Compound	Symmetry	Case	Functional	Result	experiment
tetragonal Ni<sub>2</sub>AlO<sub>4</sub>	I4<sub>1</sub>/amd	-	DFT-r2SCAN	a-axis lattice constant 5.720 Å; lattice parameter c 8.087 Å	-
trigonal ordered Ga<sub>0.625</sub>Al<sub>0.375</sub>Te<sub>0.125</sub>Se<sub>0.875</sub>	P3m1	Sb-on-Se substitution (Sb<sub>Se</sub>) (site 4 of 7), 3.57% Sb substitution	r2SCAN+D3(BJ)	a-axis lattice constant 3.814 Å; lattice parameter c 32.30 Å; ⟨d⟩ from the doped site to its 3 NNs 2.563 Å; per-atom volume change ΔV/V<sub>0</sub> 0.162 %	-
monoclinic Ir<sub>4</sub>Ni	C2/m	-	DFT-PBEsol	a-axis lattice constant 4.655 Å; length of lattice vector b 2.688 Å; lattice parameter c 10.85 Å; calculated density 20.47 g cm⁻³; average nearest-neighbor distance ⟨d<sub>NN</sub>⟩ 2.614 Å; average nearest-neighbor distance around Ir (CN = 12) 2.679 Å	-
Sc4SbTe3	C2/m	-	DFT-r2SCAN	a-axis lattice constant 8.352 Å; length of lattice vector b 11.79 Å; lattice parameter c 4.157 Å	-
chalcopyrite-ordered GaAs<sub>0.5</sub>Sb<sub>0.5</sub>	-	-	DFT-HSE06	a-axis lattice constant 5.910 Å; lattice parameter c 11.78 Å; calculated density 5.427 g cm⁻³; average nearest-neighbor distance ⟨d<sub>NN</sub>⟩ 2.517 Å; shortest interatomic distance 2.476 Å	-
EuRu2P2	I4/mmm	-	DFT-PBEsol	a-axis lattice constant 4.024 Å; lattice parameter c 9.899 Å	a = 4.029, c = 10.772 Å (X-ray diffraction)
monoclinic ordered Cd<sub>0.125</sub>Zn<sub>0.875</sub>S<sub>0.875</sub>Se<sub>0.125</sub>	Pm	-	DFT-r2SCAN	a-axis lattice constant 6.712 Å; length of lattice vector b 3.857 Å; lattice parameter c 12.74 Å	-
CsCl-type TiRu	-	Au-on-Ru substitution (Au<sub>Ru</sub>), on 1 of 16 sublattice sites	DFT-r2SCAN	a-axis lattice constant 3.075 Å; ⟨d⟩ from the doped site to its 8 NNs 2.726 Å; per-atom volume change ΔV/V<sub>0</sub> 0.827 %	-
tetragonal In<sub>6</sub>GaBi	P4/mmm	Pb-on-In substitution (Pb<sub>In</sub>) (next to 4 Ga and 8 In), on 1 of 24 sublattice sites	DFT-r2SCAN	a-axis lattice constant 4.906 Å; lattice parameter c 8.817 Å; ⟨d⟩ from the doped site to its 12 NNs 3.352 Å; per-atom volume change ΔV/V<sub>0</sub> 0.925 %	-
rhombohedral ordered Sn<sub>0.25</sub>Ge<sub>0.75</sub>Se<sub>0.75</sub>Te<sub>0.25</sub>	R3m	Cu-on-Sn substitution (Cu<sub>Sn</sub>), on 1 of 4 sublattice sites	DFT-r2SCAN	a-axis lattice constant 3.988 Å; lattice parameter c 45.19 Å; ⟨d⟩ from the doped site to its 3 NNs 2.347 Å; per-atom volume change ΔV/V<sub>0</sub> 0.115 %	-
Heusler MnCo2Si	Fm-3m	Cd substituting for Mn, 25% Cd	DFT-PBEsol	a-axis lattice constant 5.621 Å; ⟨d⟩ from the doped site to its 8 NNs 2.512 Å; per-atom volume change ΔV/V<sub>0</sub> 3.294 %	-
orthorhombic ordered Hf<sub>0.5</sub>Ti<sub>2.5</sub>CN<sub>2</sub>	Pmm2	Mn-on-Ti substitution (Mn<sub>Ti</sub>) (site 5 of 5), on 1 of 20 sublattice sites	DFT-r2SCAN	a-axis lattice constant 3.065 Å; length of lattice vector b 4.321 Å; lattice parameter c 9.194 Å; ⟨d⟩ from the doped site to its 6 NNs 2.212 Å; per-atom volume change ΔV/V<sub>0</sub> 0.309 %	-
triclinic Zr<sub>7</sub>C<sub>2</sub>N<sub>5</sub>	P-1	P-on-N substitution (P<sub>N</sub>) (site 1 of 3), on 1 of 10 sublattice sites	DFT-r2SCAN	a-axis lattice constant 3.308 Å; length of lattice vector b 5.732 Å; lattice parameter c 9.926 Å; ⟨d⟩ from the doped site to its 6 NNs 2.477 Å; per-atom volume change ΔV/V<sub>0</sub> 3.659 %	-
6R-tantalum(IV) sulfide	-	Sb-on-S substitution (Sb<sub>S</sub>) (site 1 of 4), on 1 of 16 sublattice sites	r2SCAN+D3(BJ)	a-axis lattice constant 3.343 Å; lattice parameter c 36.19 Å; ⟨d⟩ from the doped site to its 3 NNs 2.843 Å; per-atom volume change ΔV/V<sub>0</sub> 1.308 %	-
trigonal Zr<sub>2</sub>NbMo<sub>3</sub>N<sub>6</sub>	P312	Hf-on-Zr substitution (Hf<sub>Zr</sub>) (site 1 of 2), on 1 of 6 sublattice sites	DFT-r2SCAN	a-axis lattice constant 5.094 Å; lattice parameter c 5.793 Å; ⟨d⟩ from the doped site to its 6 NNs 2.232 Å; per-atom volume change ΔV/V<sub>0</sub> -0.228 %	-
T′-lanthanum cuprate	-	Na-on-La substitution (Na<sub>La</sub>), on 1 of 10 sublattice sites	DFT-r2SCAN	a-axis lattice constant 3.961 Å; lattice parameter c 12.75 Å; ⟨d⟩ from the doped site to its 4 NNs 2.363 Å; per-atom volume change ΔV/V<sub>0</sub> -0.535 %	-
orthorhombic ordered Ni<sub>2</sub>Ge<sub>0.5</sub>Si<sub>0.5</sub>	Pmn2<sub>1</sub>	-	DFT-PBEsol	a-axis lattice constant 3.744 Å; length of lattice vector b 4.996 Å; lattice parameter c 7.091 Å; calculated density 8.401 g cm⁻³; average nearest-neighbor distance ⟨d<sub>NN</sub>⟩ 2.326 Å; shortest interatomic distance 2.301 Å	-
hexagonal Ca<sub>3</sub>Sn	P6<sub>3</sub>/m	-	DFT-r2SCAN	a-axis lattice constant 7.250 Å; lattice parameter c 5.561 Å	-
carbon nitride imide (HC<sub>2</sub>N<sub>3</sub>)	-	-	DFT-HSE06	a-axis lattice constant 7.605 Å; length of lattice vector b 4.471 Å; lattice parameter c 4.018 Å	a = 7.536, b = 4.435, c = 4.03 Å (electron diffraction, on the paper's own axes)
pyrite-type magnesium peroxide	-	-	DFT-HSE06	a-axis lattice constant 4.834 Å; calculated density 3.312 g cm⁻³; average nearest-neighbor distance ⟨d<sub>NN</sub>⟩ 1.667 Å; shortest interatomic distance 1.460 Å	density 3.3 g/cm³; MgO2 (Pa-3): a = 4.839 Å (nanostructure, powder XRD matched to a JCPDF card)
cubic copper(I) tetracyanoborate	P-43m	-	DFT-r2SCAN	a-axis lattice constant 5.387 Å	a = 5.431 Å (X-ray diffraction)
monoclinic ordered Sc<sub>0.25</sub>In<sub>0.5</sub>Al<sub>0.25</sub>N	P2/m	-	DFT-r2SCAN	a-axis lattice constant 5.481 Å; length of lattice vector b 3.176 Å; lattice parameter c 5.486 Å	-
TlCdSbCl6	P312	-	DFT-PBEsol	a-axis lattice constant 6.832 Å; lattice parameter c 6.850 Å	-
Ti5In6	C2/m	Nb substituting for Ti (site 2 of 3), 1 in 15	DFT-PBEsol	a-axis lattice constant 8.471 Å; length of lattice vector b 13.17 Å; lattice parameter c 4.527 Å; ⟨d⟩ from the doped site to its 10 NNs 2.909 Å; per-atom volume change ΔV/V<sub>0</sub> 0.243 %	-
HgTlF6	P-1	-	rev-vdW-DF2	a-axis lattice constant 5.032 Å; length of lattice vector b 5.337 Å; lattice parameter c 5.939 Å; calculated density 6.823 g cm⁻³; average nearest-neighbor distance ⟨d<sub>NN</sub>⟩ 2.086 Å; mean layer spacing 3.975 Å	-
Ga2SeS	-	Bi substituting for Se in a sheet, 1 in 8	DFT-HSE06	a-axis lattice constant 3.663 Å; length of lattice vector b 6.452 Å; distance between the outermost atomic planes 5.455 Å; ⟨d⟩ from the doped site to its 3 NNs 2.774 Å; relative change in area per atom 0.488 %	-
cubic ZrAgZn<sub>2</sub>	Fm-3m	Mg-on-Zn substitution (Mg<sub>Zn</sub>), on 1 of 16 sublattice sites	DFT-r2SCAN	a-axis lattice constant 6.450 Å; ⟨d⟩ from the doped site to its 8 NNs 2.876 Å; per-atom volume change ΔV/V<sub>0</sub> 1.066 %	-
K2NiF4-type Ba<sub>2</sub>ZrO<sub>4</sub>	-	Pt-on-Zr substitution (Pt<sub>Zr</sub>), on 1 of 5 sublattice sites	DFT-r2SCAN	a-axis lattice constant 4.158 Å; lattice parameter c 13.46 Å; ⟨d⟩ from the doped site to its 6 NNs 2.049 Å; per-atom volume change ΔV/V<sub>0</sub> -1.933 %	-
cubic TaMn<sub>4</sub>Ru	F-43m	-	DFT-r2SCAN	a-axis lattice constant 6.633 Å	-
monoclinic HfGeN<sub>2</sub>O	Cm	Si-on-N substitution (Si<sub>N</sub>) (next to 2 Ge and 1 Hf), on 1 of 14 sublattice sites	DFT-HSE06	a-axis lattice constant 3.301 Å; length of lattice vector b 5.396 Å; lattice parameter c 5.999 Å; ⟨d⟩ from the doped site to its 3 NNs 2.465 Å; per-atom volume change ΔV/V<sub>0</sub> 3.153 %	-
CdSe	Fm-3m	Hf substituting for Cd, 1 in 16	DFT-r2SCAN	a-axis lattice constant 5.699 Å; ⟨d⟩ from the doped site to its 6 NNs 2.707 Å; per-atom volume change ΔV/V<sub>0</sub> 0.735 %	-
monoclinic WCl<sub>3</sub>Br	C2/m	I-on-Cl substitution (I<sub>Cl</sub>) (2-fold site), 2.78% I substitution	r2SCAN+D3(BJ)	a-axis lattice constant 12.26 Å; length of lattice vector b 6.629 Å; lattice parameter c 8.032 Å; ⟨d⟩ from the doped site to its 2 NNs 2.660 Å; per-atom volume change ΔV/V<sub>0</sub> 1.229 %	-